Q: What does HSE06 give for CsPdF₃ (cesium palladium fluoride) [P6₃/mmc]?
A: The calculated electronic band gap is 3.8 eV.

Task: estimate the PBEsol result for intermetallic Ta₂Ru [P4₂/mnm].
Answer: calculated electronic band gap 0.0 eV

Q: What does r²SCAN give for CsKYTaO₅ [P4/nmm]?
A: The calculated electronic band gap is 4.4 eV.

Task: estimate the HSE06 result for RbTmO2 [R-3m] (remark: 4f levels left out).
Answer: calculated electronic band gap 5.2 eV

Task: estimate the r²SCAN result for intermetallic HfFeIr₂ [P4/mmm] (no spin).
Answer: calculated electronic band gap 0.0 eV

Q: What does r²SCAN give for Sr₄Fe₄O₁₁ (strontium iron oxide) [I4/mmm]?
A: The calculated electronic band gap is 0.9 eV.

Q: What does r2SCAN+rVV10 give for Cs₂KYBr₆ (cesium potassium yttrium bromide) [C2/c]?
A: The calculated electronic band gap is 4.8 eV.

Q: What does r2SCANh give for Lu₂ZnHfO₆ (lutetium zinc hafnium oxide) [P2₁/c]?
A: The calculated electronic band gap is 5.7 eV.

Q: What does r²SCAN give for ordered Sr₀.₇₅Ca₀.₂₅O [Pm-3m]?
A: The calculated electronic band gap is 3.8 eV.

Task: estimate the r²SCAN result for Ba₂P₂S₆ [P2₁/c].
Answer: calculated electronic band gap 3.5 eV
Measurements on it find a band gap of 4.3 eV (powder, 295 K, UV-vis diffuse reflectance).

Q: What does r2SCAN+U give for SrNiF₆ (strontium nickel fluoride) [R-3m]?
A: The calculated electronic band gap is 2.3 eV.

Task: estimate the GW (G₀W₀@r2SCAN) result for CsTaCl₆ (cesium tantalum chloride) [F-43m] (start: r²SCAN).
Answer: calculated electronic band gap 5.6 eV

Task: estimate the HSE06 result for Ca₂HfO₄ (calcium hafnium oxide) [P2₁/c].
Answer: calculated electronic band gap 6.0 eV

Q: What does PBE give for CrIrP (chromium iridium phosphide) [P-62m]?
A: The calculated electronic band gap is 0.0 eV.

Task: estimate the PBE result for α-NaFeO2-type SrHfN₂.
Answer: calculated electronic band gap 0.3 eV

Task: estimate the HSE06 result for Ag₃VSe₄ (silver vanadium selenide) [P-43m].
Answer: calculated electronic band gap 1.6 eV

Task: estimate the HSE06 result for YBi₂O₄Cl [P4/mmm].
Answer: calculated electronic band gap 2.4 eV
In experiments on it, the optical gap is 2.5 eV (from a Tauc plot that assumes an indirect gap, at an unstated temperature, by diffuse reflectance, on a powder).

Task: estimate the HSE06 result for LiSr₄Al₃N₆ (lithium strontium aluminum nitride) [Im-3m].
Answer: calculated electronic band gap 0.9 eV

Task: estimate the HSE06 result for Ra₂BiPaO₆ (radium bismuth protactinium oxide) [R-3].
Answer: calculated electronic band gap 4.0 eV

Task: estimate the HSE06 result for Ca2CdS3 [P-3m1].
Answer: calculated electronic band gap 3.8 eV

Q: What does HSE06 give for PbPtBr6 [I-4]?
A: The calculated electronic band gap is 2.1 eV.

Q: What does HSE06 give for BaSrMn₃As₄ (barium strontium manganese arsenide) [Amm2]?
A: The calculated electronic band gap is 0.5 eV.

Q: What does HSE06 give for Ba₂CaI₆ (barium calcium iodide) [Fm-3m]?
A: The calculated electronic band gap is 3.4 eV.

Task: estimate the GW (G₀W₀@r2SCAN) result for B-Ta₂O₅.
Answer: calculated electronic band gap 5.0 eV
In the lab, Ta2O5 (phase not stated) shows a band gap of 4.0 eV (n-type).

Task: estimate the HSE06 result for B2SeS2 [P21/m].
Answer: calculated electronic band gap 2.4 eV

Q: What does DD-r2SCANH with spin-orbit coupling give for Te₆ICl₂ [Cm]?
A: The calculated electronic band gap is 0.9 eV.

Q: What does r²SCAN give for La5PtSi4 [Cmcm]?
A: The calculated electronic band gap is 0.0 eV.

Task: estimate the r²SCAN result for Ru₂MnSb (ruthenium manganese antimonide) [Fm-3m].
Answer: calculated electronic band gap 0.0 eV

Q: What does r2SCAN+D4 give for BiHg₃Se₄Br [P6₃mc]?
A: The calculated electronic band gap is 1.5 eV.

Task: estimate the r2SCAN+U result for Cs₃Co₂O₅ (cesium cobalt oxide) [P2₁].
Answer: calculated electronic band gap 1.5 eV

Q: What does HSE06 give for CdB₂O₄ [C2/c]?
A: The calculated electronic band gap is 5.2 eV.

Task: estimate the r2SCANh result for Ra2AcBiO6 [Fm-3m].
Answer: calculated electronic band gap 3.5 eV